Simulation summary

Calculations on Th4AuAs3 (I4/mmm) with the RPA on the bulk modulus (on r2SCAN's orbitals) yield a B_RPA of 110 GPa. Calculations on AlN (aluminum nitride) with the RPA on the bulk modulus (on r2SCAN's orbitals) yield a B_RPA of 206 GPa. Experiment gives it a bulk modulus of 201 GPa (ceramic, hot pressed, 1% porosity). With the RPA on the bulk modulus (on r2SCAN's orbitals), we obtain for Zr₂PbO₂ (#139) a B_RPA of 136 GPa. Calculations on Ti₅Si₃ (pentatitanium trisilicide) (#140) with the RPA on the bulk modulus (on r2SCAN's orbitals) yield a B_RPA of 143 GPa. As measured, Ti5Si3 (P63/mcm) has a bulk modulus of 140 GPa (single crystal, Hill average of elastic constants measured by resonance). With the RPA on the bulk modulus (on r2SCAN's orbitals), we obtain for ZnMo₂W₃Hf₂ (#123) a B_RPA of 197 GPa. Calculations on Mn₇Mo₂Ti₄ (#166) with the RPA on the bulk modulus (on r2SCAN's orbitals) yield a B_RPA of 206 GPa.